At the r²SCAN level, LuFe₄Al₈ [I4/mmm] shows an electronic density of states near the Fermi level (within about 0.4 eV) of 0.463 states/eV per atom, an electron spin polarization in an energy window around E_F of -39.40 % and a maximum spin magnetic moment on a single atom of 1.962 Bohr magnetons. When it is measured, the ordered moment is 1.3 μB (for Fe). According to HSE, Ta substituting for Hf in HfRhPtAl [I-4m2] (1 in 8) has an electronic density of states near the Fermi level (within about 0.4 eV) of 0.294 states/eV per atom. At the optB88-vdW level, the point defect Sn_{Ti} in TiSi₂ [P3₂12] (1 in 9) shows an electronic density of states near the Fermi level (within about 0.4 eV) of 0.399 states/eV per atom. According to DFT-LDA, 4H hexagonal Ag has an electronic density of states near the Fermi level (within about 0.4 eV) of 0.264 states/eV per atom. According to r²SCAN+SOC, the point defect Pb_{Bi} in Ti₆NbBi [Amm2] (1 in 4) has an electronic density of states near the Fermi level (within about 0.4 eV) of 1.130 states/eV per atom. According to DFT-LDA, P substituting for C in Mo3Al2C [P4132] (1 in 4) has an electronic density of states near the Fermi level (within about 0.4 eV) of 0.684 states/eV per atom. According to SG4, the neutral point defect Al_{Ta} in TaAl₇ [Fm-3m] (64-atom cell) has an electronic density of states near the Fermi level (within about 0.4 eV) of 0.556 states/eV per atom. According to DFT-LDA, the neutral point defect Hᵢ in MnFeNi₂ [P4/mmm] (32-atom cell) has an electronic density of states near the Fermi level (within about 0.4 eV) of 1.144 states/eV per atom, a net μ_spin per cell of 0.001 Bohr magnetons and a maximum spin magnetic moment on a single atom of 2.801 Bohr magnetons.